First-principles data

With r2SCAN+rVV10, we obtain for As1 Si1 Te2 Y4 (space group P2/m) a cell volume per atom of 26.9 Å^3/atom.
Calculations on CaPO3 (space group P21/c) with r2SCAN yield a cell volume per atom of 15.4 Å^3/atom.
Calculations on Co2 Dy1 Ge2 (space group I4/mmm) with r2SCAN yield a cell volume per atom of 15.7 Å^3/atom.
With r2SCAN, we obtain for SrRh4P2 (space group P42/mnm) a cell volume per atom of 15.6 Å^3/atom.
As measured, C6H18HgMnN4Sb2Se5 (P-1) has a volume of 12.73 Å³/atom (296 K, diffraction). Calculations on C6H18HgMnN4Sb2Se5 (space group P-1) with r2SCAN+rVV10 yield a cell volume per atom of 12.4 Å^3/atom.
Calculations on KSc(C2O4)2·2H2O (space group P6_222) with r2SCAN+rVV10 yield a cell volume per atom of 12.8 Å^3/atom.
With r2SCAN, we obtain for Ag1 Ga6 Mg5 (space group Immm) a cell volume per atom of 18.1 Å^3/atom.
With r2SCAN, we obtain for La2RhGa3 (space group Cm) a cell volume per atom of 22.5 Å^3/atom.
With r2SCAN, we obtain for Hf2Mn2Ga (space group P4/mbm) a cell volume per atom of 17.2 Å^3/atom.
Calculations on Al1 As3 Ca3 (space group Cmce) with r2SCAN+rVV10 yield a cell volume per atom of 25.0 Å^3/atom.
With r2SCAN, we obtain for In5 Rh2 Zn1 (space group P4_2/m) a cell volume per atom of 21.4 Å^3/atom.
Calculations on TiRh4Al3 (space group P4/mmm) with r2SCAN yield a cell volume per atom of 13.6 Å^3/atom.
With r2SCAN, we obtain for BaAg5Al2 (space group Immm) a cell volume per atom of 21.7 Å^3/atom.
With r2SCAN, we obtain for Bi2 O8 Ta1 Y1 (space group Cmmm) a cell volume per atom of 14.2 Å^3/atom.
Calculations on Mo2 O8 Pm1 Tl1 (space group P4/nnc) with r2SCAN yield a cell volume per atom of 15.6 Å^3/atom.
With r2SCAN+U, we obtain for AgTi(SO4)2 (space group C2/m) a cell volume per atom of 13.2 Å^3/atom.
As measured, Cs3 Gd1 O8 P2 (P21) has a volume of 19.30 Å³/atom (296 K, diffraction). Calculations on Cs3 Gd1 O8 P2 (space group P2_1) with r2SCAN yield a cell volume per atom of 19.5 Å^3/atom.
With r2SCAN, we obtain for Ge1 S3 Y4 (space group R-3m) a cell volume per atom of 22.4 Å^3/atom.
Calculations on Ac1 Mn1 O6 Te1 (space group Cc) with r2SCAN+U yield a cell volume per atom of 14.2 Å^3/atom.
With r2SCAN, we obtain for Au1 Pd5 Sb1 (space group P4/mmm) a cell volume per atom of 17.0 Å^3/atom.
With r2SCAN+rVV10, we obtain for La1 Te2 Y1 (space group R3m) a cell volume per atom of 31.5 Å^3/atom.
With r2SCAN, we obtain for Co4 Ir1 (space group Imma) a cell volume per atom of 11.7 Å^3/atom.
With r2SCAN+rVV10, we obtain for CrMo2Te4Se2 (space group R3m) a cell volume per atom of 23.6 Å^3/atom.
With r2SCAN, we obtain for Fe4 Pd2 Rh3 (space group C2/m) a cell volume per atom of 13.7 Å^3/atom.